Calculated properties

We ran r2SCAN on Pt₂Ag intermetallic in P3̄m1 and found that its net moment is 0.00 μB/atom.

When K2Ca3Si3O10 in P-1 is calculated with G₀W₀@r2SCAN, before the exciton, the theoretical band gap by G0W0, before the exciton is 7.14 eV.

When CoO₂ (cobalt dioxide) in C2/m is calculated with a test of r2SCAN+U+rVV10's magnetic order (no splitting calculated) (remark: not an altermagnet), the mean altermagnetic splitting in HSE06 is 0.000 eV.

When lithium manganese nitride (LiMn₄N₄) in I4/m is calculated with r2SCAN, the net moment is 0.00 μB/atom.

We ran r2SCAN+rVV10 on GeF₄ (germanium(IV) fluoride) in I4̄3m and found that its volume is 14.6 Å³/atom. In the lab, it shows a volume of 16.50 Å³/atom (diffraction).

When tin vanadium oxide (SnVO₄) in I4₁md (temperature: 1200) is calculated with PET-OMat corrected by r2SCAN, by classical dynamics at 300 K, the linear thermal expansion at 300 K in dynamics under a potential corrected by DFT is 8.7 10⁻⁶/K.

When zirconium molybdenum carbide (Zr₂Mo₂C₃) in C2/m is calculated with derived from r2SCAN and from the RPA on formation and cohesion (on r2SCAN's orbitals), the excess of the RPA's formation energy over the functional's is -0.006 eV per atom.

We ran r2SCAN+U on vanadium fluoride (V₂F₇) in C2/c and found that its volume is 14.3 Å³/atom.

We ran HSE06 on luzonite Cu₃AsS₄ and found that its volume is 18.5 Å³/atom. In experiments on Cu3AsS4 (Pmn21), the volume is 18.37 Å³/atom (diffraction).

When cubic lanthanum titanium trioxide (double counting: following, bands: pbesol, kelvin: 600) is calculated with PBEsol+DMFT at 600 K, the magnetic ions' share of the states at the poorer edge of the gap by DMFT, taken as 0 if there is no gap or a wide band sets it is 0.00 %.

When Al2Si2O7 in C2/c is calculated with diffusion Monte Carlo on cohesion (with LDA's fixed nodes, against r2SCAN), the correction by diffusion Monte Carlo to the cohesive energy is 0.03 eV per atom.

When SrSi₇P₁₀ in P1 is calculated with r2SCAN's bands and phonons, by Fröhlich's formula, the Fröhlich coupling α of the more strongly coupled carrier, with r2SCAN's phonons is 1.5.

When scandium aluminum nitride (Sc₃AlN) in Pm3̄m is calculated with r2SCAN, harmonic, the lowest optical phonon at Γ (negative if imaginary) by r2SCAN is 227 cm⁻¹, the highest phonon at Γ without the LO shift by r2SCAN is 506 cm⁻¹, the lowest phonon among the waves that double the cell (negative if imaginary) by r2SCAN is 107 cm⁻¹, the most imaginary phonon (negative, or 0 if there is none) by r2SCAN is 0 cm⁻¹, the top of the phonon spectrum by r2SCAN is 522 cm⁻¹ and the mean phonon frequency by r2SCAN is 279 cm⁻¹.

When TiNiSi-type MnCoSi is calculated with the RPA on formation and cohesion (on r2SCAN's orbitals), the cohesive energy by the RPA is 4.12 eV per atom.

We ran derived from diffusion Monte Carlo on cohesion (with LDA's fixed nodes) and from the RPA on formation and cohesion (on r2SCAN's orbitals) on Li2CaSiSe4 in I-42m and found that its shortfall of the RPA's cohesive energy is 0.25 eV per atom.

When zirconium nickel nitride (Zr₆Ni₂N) in C2/m is calculated with the RPA on the bulk modulus (on r2SCAN's orbitals), the bulk modulus by the RPA is 134 GPa.